compound  space group  system  method  remark  result  expt.
Mg7In2  P-31m  (11-20) face, 8.3 Å film  r²SCAN  doubtful: the cells may differ in a second way, such as a distortion that only some of them made, so their differences needn't come from the stated change  work function Φ 3.62 eV  -
Cs2LaLuS4  P-3m1  Hf substituting for La, 1 in 4  r²SCAN  -  length of lattice vector a 4.090 Å; c lattice constant 16.11 Å; mean distance between the dopant and its 6 nearest neighbours 2.613 Å; per-atom volume change ΔV/V0 -3.734 %  -
LiBeSb  Cmc21  magnesium substitutional on lithium (MgLi), 1 in 8  r²SCAN  -  substitutional energy 1.82 eV  -
ZrPt6Al  P4/mmm  neutral platinum-on-zirconium antisite defect (PtZr), 32-atom cell, from the pure elements  GGA-PBEsol  -  defect formation energy 4.90 eV  -
Cd2Zn3S4Se  I-4m2  (100) face, 7.9 Å film  AM05  doubtful: it includes the strain energy of another functional's geometry  E_surf 0.44 J m⁻²  -
Sc2Ni3Zn  P63/mmc  (10-10) face, 4.3 Å film  HSE  -  work function Φ 3.42 eV  -
GeS2  Fdd2  rhodium substitutional on germanium (RhGe) (site 2 of 2), 1 in 12  HSE  -  calculated E_gap (HOMO-LUMO) 1.199 eV; net μ_spin per cell 1 Bohr magnetons; highest spin moment of any atom 0.392 Bohr magnetons  -
Mg5RhAg  P4/mmm  gold substitutional on silver (AuAg), 1 in 4  HSE  -  DOS near EF (about ±0.4 eV) 0.343 states/eV per atom  -
TiIrCo2  P4/mmm  neutral cobalt-on-iridium antisite defect (CoIr), 32-atom cell, from the pure elements  r²SCAN  doubtful: the cells may be in different spin or electronic states, so their differences needn't come from the stated change  defect formation energy -1.07 eV  -
chalcopyrite MgSiP2  -  nickel substitutional on silicon (NiSi), 1 in 16  HSE  -  calculated maximum bandgap in the neighbourhood of the Fermi energy 0.583 eV; net μ_spin per cell 2 Bohr magnetons; highest spin moment of any atom 1.005 Bohr magnetons  undoped MgSiP2 (chalcopyrite, I-42d): band gap = 2.34 eV (UV-vis-NIR transmittance)
CsRbHOCl  Cm  (010) face, 12.9 Å film  WC  -  calculated lowest direct band-gap energy E_dir 1.751 eV  -
HfZrS2Te2  -  sheet  r²SCAN  -  work function Φ 5.04 eV  -